Calculated properties

We ran HSE06@PBE on the (1 0 0) surface plane of ordered Sn0.25Si0.75 (space group P2/m) (slab thickness 17.1 Å, H-passivated) and found that its ionisation energy is 4.63 eV. When the (0 1 0) surface plane of SnGe2STe2 (space group Cm) (6.3 Å slab) is calculated with HSE06@PBE, the calculated band-gap energy is 0.94 eV. When a phosphorus substitutional on germanium (site 9 of 15) in ordered Sn0.0625Ge0.9375 (space group Cm) (1 out of 30) is calculated with RPBE (remark: doubtful: it includes the strain energy of another functional's geometry), the substitution energy is 0.49 eV. We ran HSE06 on a neutral Bi vacancy (site 2 of 2) in CoBi2SnO6 (space group R3) (30-atom cell) (remark: doubtful: the run may have ended in a false, metastable or unconverged electronic or spin state) and found that its calculated largest eigenvalue gap in the neighborhood of the Fermi level is 1.267 eV, its calculated HOMO-LUMO gap is 1.267 eV, its cell spin magnetic moment is 8 μB and its maximum spin magnetic moment on a single atom is 3.382 μB. We ran PBE on the (1 1 0) surface plane of MgO (space group Fm-3m) (6.0 Å slab) and found that its ionisation energy is 4.74 eV. In the lab, MgO (Fm-3m) shows an ionisation energy of 6.7 eV (MIES). We ran PBEsol on a gallium substitutional on silicon (site 3 of 4) in ordered Sn0.125Si0.875 (space group P-4m2) (1 out of 28) (remark: doubtful: it includes the strain energy of another functional's geometry) and found that its substitution energy is 0.50 eV. We ran PBE on a palladium substitutional on gold in CaF2-type AuIn2 (1 out of 8) (remark: doubtful) and found that its near-Fermi-level density of states (DOS, window half-width ≈ 0.4 eV) is 0.340 states/eV per atom. We ran PBE on the (11-20) surface plane of Ge4SiC3 (space group P3m1) (8.4 Å slab) and found that its avg. NN distance r_NN is 1.950 angstrom, its geometric slab thickness excluding atomic radii is 8.830 angstrom and its shortest interatomic distance d_min is 1.329 angstrom. We ran PBEsol on the (1 0 0) surface plane of Ag2Ti2SiGe (space group Pmn2_1) (3.8 Å slab) and found that its calculated band-gap energy is 0.00 eV. When O substituting for C (next to 6 Ta) in HfTaAlC (space group P-3m1) (1 in 8) is calculated with LAK (remark: doubtful: it includes the strain energy of another functional's geometry), the substitution energy is -0.51 eV. We ran PBEsol on the (1 1 0) surface plane of Mo (space group Im-3m) (15.5 Å slab) and found that its surface energy σ is 3.08 J/m². In experiments on Mo (bcc, Im-3m), the mean surface energy is 2.2 J/m². We ran PBE on ordered Ge0.5Si0.5O2 (space group P2_1/c) and found that its formation enthalpy is -2.09 eV per atom. We ran PBEsol on the (10-10) surface plane of wurtzite GaN (5.6 Å slab) and found that its E_vac − E_CBM is 4.01 eV. As measured, the (10-10) surface of GaN (P63mc) has an electron affinity of 4.06 eV ((10-10) face, scanning tunnelling spectroscopy in vacuum). We ran HSE06 on Bi2SeTe2 (space group R3m) and found that its calculated smallest valence-to-conduction band gap at the same k-point is 0.716 eV. As measured, Bi2SeTe2 (R-3m) has a band gap of 0.3 eV (n-type). When the (1 0 0) surface plane of InAl2PAs2 (space group Imm2) (8.2 Å slab) is calculated with PET-OMat-S (machine-learned potential), the surface energy σ is 0.64 J/m². When the (1 1 0) surface plane of ordered Hf0.5Zr0.5C (space group P4/mmm) (7.0 Å slab) is calculated with r2SCAN, the work function φ is 3.73 eV.